Computed values

compound; space group; system; functional; remark; result; experimental value
tetragonal YPtP2; I-4m2, tetragonal; -; PBEsol; -; "elastic stiffness coefficient c13 107.0 GPa; elastic stiffness coefficient c33 256.6 GPa; elastic stiffness coefficient c44 94.25 GPa; intraband plasma frequency ω_p (isotropic average) 4.592 eV; intraband plasma energy for polarisation parallel to the basal plane 4.536 eV; c-axis Drude plasma frequency 4.701 eV"; -
tetragonal Rh2PdAuNi4Ge4; I4mm, tetragonal; under biaxial strain of +1.6% in the (001) plane, other dimensions fixed; r2SCAN; -; "density of electronic states g(E) within roughly 0.4 eV on either side of the Fermi level 0.326 states/eV per atom; strain energy 8.161 meV/atom; mean in-plane stress (negative in compression) 5.776 GPa"; -
Ni3N; P-6m2; on the lattice of Mn3N; PBEsol+DMFT; -; calculated band gap 0.00 eV; unstrained Ni3N (P6322): band gap = 0 eV (metallic, no gap)
ferroselite (FeSe2); -; +3% biaxial strain parallel to (010); r2SCAN; without LO-TO splitting; highest phonon wavenumber at q = 0 (without LO–TO splitting) 305 1/cm; -
tetragonal TiHg; P4/mmm, tetragonal; -; OFR2; -; magnetization M 0.52 μB per atom; -
orthorhombic HfPd; Cmcm, orthorhombic; -; PET-OMat-S (machine-learned potential); -; mean atomic volume 18.7 Å3/atom; -
hexagonal Sc3Sn; P63/mmc, hexagonal; -; PBEsol; -; mean atomic volume 22.0 Å3/atom; -
monoclinic Li2SnGeSe3S; Cm, monoclinic; -; r2SCAN; -; conduction-band effective mass 0.45 m_0; -
tetragonal BeS; P42/mnm, tetragonal; -; r2SCAN; -; enthalpy of formation -1.18 eV atom⁻¹; BeS (zincblende, F-43m): formation enthalpy = -56 kcal/mol (298.15 K, solution calorimetry)
orthorhombic SnCd6S3Te4; Imm2, orthorhombic; -; PET-MAD-S 1.6 (machine-learned potential); -; "Voigt–Reuss–Hill shear modulus 13.97 GPa; E_VRH 37.25 GPa; polycrystalline Poisson's ratio ν (Hill average) 0.333; longitudinal acoustic velocity (polycrystalline average) 2.987 km/s; speed of sound (shear waves, polycrystal) 1.496 km/s; Debye characteristic temperature from elastic data 167.4 K"; -
rhombohedral SrAg6F8; R-3, rhombohedral; -; r2SCAN; doubtful; "mean high-frequency relative permittivity 3.393; direction-averaged n(0) 1.842"; -
rhombohedral BaBiO3; R-3; -; PET-OMAD-S (machine-learned potential); "doubtful: the cell's symmetry or starting geometry may have kept it from a lower structure; without LO-TO splitting"; highest phonon wavenumber at q = 0 (without LO–TO splitting) 481 1/cm; BaBiO3 (breathing-distorted perovskite, C2/m): highest zone-centre phonon = 565 cm⁻¹ (Raman scattering)
rhombohedral BaCrF6; R-3, rhombohedral; -; SevenNet-0 (machine-learned potential); without LO-TO splitting; highest phonon wavenumber at q = 0 (without LO–TO splitting) 545 1/cm; -
rhombohedral Ga3Al2PSb4; R3m, rhombohedral; -; PET-OMAD-S (machine-learned potential); -; enthalpy of formation -0.13 eV atom⁻¹; -
tetragonal Sr4La2AlInO2; I4/mmm, tetragonal; lattice fixed to that of Ca4La2AlInO2; r2SCAN; -; lowest zone-center optical phonon frequency (negative if imaginary) -37.64 1/cm; -
tetragonal Cu4Sn; I4/m, tetragonal; -; HSE06; -; calculated band gap 0.00 eV; -
tetragonal RuPdNi2Ge2; P4mm, tetragonal; -; PBEsol; -; "in-plane ρλ product 19.93 10⁻¹⁶ Ω m²; product of resistivity and electron mean free path along the c direction 19.07 10⁻¹⁶ Ω m²; polycrystalline Poisson's ratio ν (Hill average) 0.404"; -
tetragonal ZrTi2InB; P4/mmm, tetragonal; -; HSE06; -; "density of electronic states g(E) within roughly 0.2 eV on either side of the Fermi level 0.485 states/eV per atom; Voigt–Reuss–Hill shear modulus 100.7 GPa; E_VRH 241.4 GPa; elastic stiffness coefficient c11 301.5 GPa; elastic stiffness coefficient c12 60.84 GPa; elastic stiffness coefficient c13 39.89 GPa"; -
NbAs; P-6m2; -; LDA; -; "in-plane ρλ product 62.05 10⁻¹⁶ Ω m²; product of resistivity and electron mean free path along the c direction 34.90 10⁻¹⁶ Ω m²"; -
hexagonal Rh2B3; P63/mmc, hexagonal; -; PET-OMat-S (machine-learned potential); -; enthalpy of formation -0.16 eV atom⁻¹; -
rhombohedral Sc3SbSe2Te4; R3m, rhombohedral; -; SevenNet-l3i5+D3(BJ) (machine-learned potential); -; enthalpy of formation -1.07 eV atom⁻¹; -
rhombohedral Zr2AlN; R3m, rhombohedral; lattice fixed to that of Zr2GaN; r2SCAN; -; "average nearest-neighbour interatomic distance 2.425 Å; ⟨d_NN⟩ (Al site, 13-fold coordination) 3.135 Å"; -
monoclinic Ta2Ti2CN3; Pm, monoclinic; lattice fixed to that of Ta2W2CN3; LDA; -; magnetization M 0.00 μB per atom; -
rhombohedral KTlO2; R-3m, rhombohedral; -; QSGW; -; calculated band gap 2.97 eV; -